DFT results

With r2SCAN, we obtain for TiRe (Pm-3m, cubic) a lattice constant a of 3.104 Å. In the lab, it shows a = 3.104 Å (diffraction).